First-principles data

crystal; space group; system; measured; theory; cell volume per atom [Å³/atom]
niccolite (NiAs); -; -; volume 14.07 Å³/atom (diffraction); PBE; 14.6
AgMo; Cmmm; +2% uniaxial strain parallel to [001]; -; LDA; 15.6
WGeSi; Ibam; +1.2% uniaxial strain parallel to [010]; -; PBEsol; 14.3
AlInN2; P3m1; +2.25% uniaxial strain parallel to [1-100]; -; PBE+D3(BJ); 13.2